{"formula": "Cs2ZnO2", "sg": "Ibam", "xc": "DFT (r2SCAN)", "electron effective mass m* [mₑ]": 0.34}
{"formula": "MgZn3Se4", "sg": "P3m1", "case": "on the lattice of MgZn3S4", "xc": "GLLB-SC", "calculated minimum direct energy gap [eV]": 3.329}
{"formula": "monoclinic P", "sg": "P2/m, no. 10", "xc": "r2SCAN+D3(BJ)", "volume per atom [Å^3/atom]": 19.9, "expt.": "P (Cmce): volume = 19.03 Å³/atom (293 K, diffraction)"}
{"formula": "Na5LiO6", "sg": "R32", "xc": "DFT (PBEsol)", "formation energy per atom [eV atom⁻¹]": -1.05}
{"formula": "tetragonal HfZrMoPd", "sg": "P4mm, no. 99", "xc": "DFT (PBEsol)", "direction-averaged resistivity scaling figure of merit (ρ0λ) [10⁻¹⁶ Ω m²]": 12.64, "ρλ figure of merit for basal-plane transport [10⁻¹⁶ Ω m²]": 11.30, "ρλ product along [001] [10⁻¹⁶ Ω m²]": 16.53, "νH": 0.343, "longitudinal wave speed cL in a polycrystal [km s⁻¹]": 4.668, "aggregate shear-wave velocity VS [km s⁻¹]": 2.280}
{"formula": "CrZnAl2", "sg": "I-4m2", "xc": "LAK", "remark": "doubtful: a missing or small moment may come from starting with too little spin, or none", "formation energy per atom [eV atom⁻¹]": 0.02}
{"formula": "trigonal AlGa2P3Ge3S3", "sg": "P31m, no. 157", "xc": "PET-OMat-S+D3(BJ) (machine-learned potential)", "Voigt–Reuss–Hill shear modulus [GPa]": 29.57, "polycrystalline Young's modulus (Hill) [GPa]": 70.63, "maximum zone-centre phonon frequency ω_max of the modelled cell [cm-1]": 428.0, "mixing energy relative to AlPGeS and GaPGeS in the P3m1 structure [meV atom⁻¹]": -2.280, "νH": 0.194}
{"formula": "trigonal Pb3HgSe2Te2", "sg": "P3m1, no. 156", "xc": "PET-OMat-S (machine-learned potential)", "remark": "without LO-TO splitting", "highest Γ-point phonon frequency [cm-1]": 143}
{"formula": "rhombohedral CdPbF6", "sg": "R-3, no. 148", "case": "+3% biaxial strain in the (0001) plane, other dimensions held", "xc": "DD-RSH-CAM", "calculated band-gap energy [eV]": 7.56}
{"formula": "tetragonal AgCu2SbTe4", "sg": "I-42m, no. 121", "xc": "PET-MAD-S 1.6 (machine-learned potential)", "bulk modulus K [GPa]": 46}
{"formula": "tetragonal PbAg2Se2", "sg": "I4/mmm, no. 139", "xc": "MS0", "calculated minimum direct energy gap [eV]": 0.345}
{"formula": "NaGeAs", "sg": "P63mc", "xc": "M11-L", "electron effective mass m* [mₑ]": 0.31}
{"formula": "tetragonal ZrVAs", "sg": "I4/mmm, no. 139", "xc": "DFT (r2SCAN)", "formation energy per atom [eV atom⁻¹]": -0.98}
{"formula": "Y6Zn3AlGa2", "sg": "Immm", "xc": "optB88-vdW", "density of electronic states g(E) within roughly 0.4 eV on either side of the Fermi level [states/eV per atom]": 0.656}
{"formula": "trigonal AlAsSiSe", "sg": "P3m1, no. 156", "case": "+1% uniaxial strain along [11-20]", "xc": "HSE06+D3", "unit-cell edge length a [Å]": 3.709, "unit cell dimension c [Å]": 8.133, "D_calc [g/cm^3]": 3.560, "mean nearest-neighbor separation [Å]": 2.405, "shortest Al–neighbor distance in the first coordination shell [Å]": 2.420, "d_max from Al to its first coordination shell [Å]": 2.426}
{"formula": "CdSc2InN", "sg": "P4/mmm", "xc": "hybrid DFT (HSE06)", "formation energy per atom [eV atom⁻¹]": -0.75}
{"formula": "kesterite-type Cu2ZnSnSe4", "case": "at 3 GPa", "xc": "r2SCAN+rVV10", "volume per atom [Å^3/atom]": 21.9, "expt.": "Cu2ZnSnSe4 (I-42m) at ambient pressure: volume = 22.93 Å³/atom (diffraction)"}
{"formula": "trigonal EuInAlGe2", "sg": "P3m1, no. 156", "xc": "hybrid DFT (HSE06)", "bulk modulus K [GPa]": 53}
{"formula": "rhombohedral CsRb2BiF6", "sg": "R3, no. 146", "case": "-0.5% biaxial strain in the (0001) plane", "xc": "r2SCAN+SOC", "strain-induced change in total energy [meV atom⁻¹]": 0.185, "avg. in-plane stress (+ = tension) [GPa]": -0.233}
{"formula": "triclinic Zn6S2TeSe3", "sg": "P1, no. 1", "xc": "DFT (r2SCAN)", "hole effective mass (harmonic mean over directions) [mₑ]": 0.357, "maximum zone-centre phonon frequency ω_max of the modelled cell [cm-1]": 308.2, "mixing energy relative to Zn3SSe2 and Zn3STe2 in the Cc structure [meV atom⁻¹]": 8.931}
{"formula": "half-Heusler ZrRhSb", "case": "+0.5% biaxial strain in the (110) plane", "xc": "DFT (PBEsol)", "strain-induced change in total energy [meV atom⁻¹]": 0.705, "avg. in-plane stress (+ = tension) [GPa]": 1.264}
{"formula": "tetragonal RbNaCdTe2", "sg": "I-4m2, no. 119", "xc": "DFT (r2SCAN)", "D_calc [g/cm^3]": 4.502, "mean nearest-neighbor separation [Å]": 3.162, "unit-cell edge length a [Å]": 4.752, "unit cell dimension c [Å]": 15.55, "⟨dNN⟩ (Te site, 4-fold coordination) [Å]": 2.958}
{"formula": "Ti2N", "sg": "R-3m", "case": "on the lattice of Mo2N", "xc": "DFT (PBEsol)", "calculated band-gap energy [eV]": 0.00}
{"formula": "tetragonal Al5P2AsSb2", "sg": "I-4m2, no. 119", "xc": "PET-MAD-S 1.6 (machine-learned potential)", "Voigt–Reuss–Hill shear modulus [GPa]": 36.87, "polycrystalline Young's modulus (Hill) [GPa]": 92.86, "elastic stiffness constant C11 [GPa]": 118.0, "elastic stiffness constant C12 [GPa]": 26.92, "elastic stiffness constant C13 [GPa]": 47.47, "elastic stiffness constant C33 [GPa]": 98.66}
{"formula": "hexagonal AlB2", "sg": "P6/mmm, no. 191", "xc": "DFT-LDA", "volume per atom [Å^3/atom]": 8.2}
{"formula": "Y2Si2CN6", "sg": "Immm", "xc": "vdW-DF-C09", "remark": "doubtful: the gap is so narrow that the bands may be inverted", "hole effective mass (harmonic mean over directions) [mₑ]": 0.663}
{"formula": "orthorhombic BaSbAs", "sg": "Amm2, no. 38", "xc": "PET-MAD-S 1.6 (machine-learned potential)", "volume per atom [Å^3/atom]": 32.5}
{"formula": "fcc Ag", "case": "+1.6% uniaxial strain along [111]", "xc": "WC", "ρλ figure of merit for basal-plane transport [10⁻¹⁶ Ω m²]": 8.563, "ρλ product along [001] [10⁻¹⁶ Ω m²]": 8.675, "strain-induced change in total energy [meV atom⁻¹]": 1.930, "uniaxial stress (+ tensile, − compressive) [GPa]": 2.410}
{"formula": "tetragonal La2AsS", "sg": "P4/mmm, no. 123", "xc": "N12", "formation energy per atom [eV atom⁻¹]": -1.80}
{"formula": "Sr2Sc2O5", "sg": "P4/mmm", "xc": "DFT (r2SCAN)", "remark": "doubtful", "hole effective mass (harmonic mean over directions) [mₑ]": 1.182}
{"formula": "AgAu2TeSe3I", "sg": "Cm", "xc": "r2SCAN+SOC", "volume per atom [Å^3/atom]": 29.2}
{"formula": "monoclinic Lu2Cu2S2TeSe", "sg": "Cm, no. 8", "xc": "DFT (PBEsol)", "aggregate shear-wave velocity VS [km s⁻¹]": 2.033, "Debye temperature from elastic constants [K]": 243.1}